1. rock-salt AlN: HSE06 volume 8.2 Å³ per atom [measured: AlN (P63mc): volume 10.43 Å³/atom (diffraction)]
2. Rb3BiAs6Se12 (space group #147): PET-OMat-S (machine-learned potential) elastic constant C44 5.06 GPa, Poisson's ratio (Hill average) 0.233, longitudinal speed of sound in a polycrystal 2.207 km/s, transverse speed of sound in a polycrystal 1.303 km/s, elastic Debye temperature 133.8 K
3. WNi7 (space group #139): HSE06 density of states within about 0.2 eV of the Fermi level 0.501 states/eV per atom
4. SrNi3B (space group #74): HISS density of states within about 0.2 eV of the Fermi level 0.238 states/eV per atom
5. IrRu8 (space group I4/mmm): PBEsol elastic constant C33 550.7 GPa, elastic constant C44 281.7 GPa, Poisson's ratio (Hill average) 0.239, longitudinal speed of sound in a polycrystal 6.839 km/s, transverse speed of sound in a polycrystal 4.006 km/s, elastic Debye temperature 556.2 K
6. CSe2 (space group #205): LDA (remark: doubtful: it includes the strain energy of another functional's geometry) energy relative to the P42/mnm structure -16.36 meV/atom
7. ScAgSi2 (space group #129): PBEsol lowest optical phonon at the zone centre (negative if imaginary) 93.07 cm⁻¹
8. Y2Co2O5 (space group #84): LDA+U density of states within about 0.4 eV of the Fermi level 0.242 states/eV per atom, spin polarisation near the Fermi level 51.26 %, largest spin moment on one atom 1.891 μB
9. RbMg4Sb3 (space group #123): DD-RSH-CAM calculated smallest direct gap 1.745 eV
10. K4Cu2PSb (space group #38): evGW@r2SCAN calculated band gap 2.23 eV
11. VSi2C3 (space group #36), at the lattice parameters of MoSi2C3: PBEsol+DMFT largest lasting moment of a d shell in the paramagnet 0.566 μB, largest instantaneous moment of a d shell 1.794 μB, mass enhancement of the quasiparticles 1.475
12. HfTiRhAg3 (space group #99): SevenNet-l3i5 (machine-learned potential) volume 17.5 Å³ per atom
13. La2Pt8NiPd (space group #191): r²SCAN volume 18.2 Å³ per atom
14. C10H9NO2 (space group #4), pressurized to 4 GPa: HISS calculated band gap 4.04 eV
15. Ti2TaC (space group #194), pressurized to 5 GPa: r²SCAN lattice constant a 2.973 Å, lattice constant c 14.53 Å, density 8.622 g/cm³, mean distance to the nearest neighbour 2.313 Å, shortest distance from Ti to its first shell of neighbours 2.093 Å, longest distance from Ti to its first shell of neighbours 2.093 Å
16. Hg2CdSTe2 (space group #119): HSE12 calculated band gap 0.80 eV
17. PbCo2F6 (space group P-31m): r²SCAN lattice constant a 5.376 Å, lattice constant c 5.214 Å, density 5.586 g/cm³, mean distance to the nearest neighbour 2.085 Å
18. PbZn2O3 (space group Immm): WC (remark: doubtful) hole mass (harmonic mean over directions) 0.899 m_e
19. AuNi2InSn4 (space group #164), (11-20)-plane biaxial strain: -0.5%: HSE06 volume 20.5 Å³ per atom
20. Ca2BiInS5 (space group #36), pressurized to 6 GPa: r²SCAN volume 21.5 Å³ per atom
21. Nb2O5 (space group C2/m), +2.25% shear strain between [100] and [010]: LMBJ hole mass (harmonic mean over directions) 1.549 m_e
22. F (space group #87): DSH calculated smallest direct gap 13.61 eV
23. TiCoCu (space group #107), +2.4% (001) biaxial strain, out-of-plane dimension fixed: r²SCAN density of states within about 0.2 eV of the Fermi level 0.665 states/eV per atom, mean Fermi velocity 2.495 10⁵ m/s, spin polarisation near the Fermi level -47.43 %, largest spin moment on one atom 1.370 μB, energy relative to the unstrained cell 15.34 meV/atom, mean in-plane stress, positive in tension 7.831 GPa
24. La4SbP2S (space group #10): r²SCAN elastic Debye temperature 297.7 K
25. PdPt2Al (space group #123): OFR2 energy of formation -0.66 eV per atom
26. W3Ir (space group #223), at the lattice parameters of V3Ir: r²SCAN mean distance to the nearest neighbour 2.451 Å, mean distance from the W site to its 14 nearest neighbours 2.767 Å
27. 2H-VTe2 (space group #194): rVV10 energy of formation -0.22 eV per atom
28. Lu2Mo2C3 (space group #12), (001)-plane biaxial strain: -0.75%: WC density of states within about 0.2 eV of the Fermi level 0.308 states/eV per atom
29. Ba2PbMnO6 (space group #164), moments aligned in the same direction: SCAN0 net moment 0.30 μB per atom
30. VMnFeMg (space group #216): PBEsol (remark: doubtful) density of states within about 0.2 eV of the Fermi level 0.887 states/eV per atom, mean Fermi velocity 2.001 10⁵ m/s, spin polarisation near the Fermi level -80.95 %, shear modulus (Hill average) 66.26 GPa, Young's modulus (Hill average) 172.5 GPa, elastic constant C11 222.1 GPa
31. Ca6SO2Br6 (space group #162), at the lattice parameters of Ca6SO2Cl6: r2SCAN+D3(BJ) calculated smallest direct gap 3.969 eV
32. Ag2O3 (space group Fdd2), +1% biaxial strain in the (100) plane: PBEsol mean electron mass 0.90 electron masses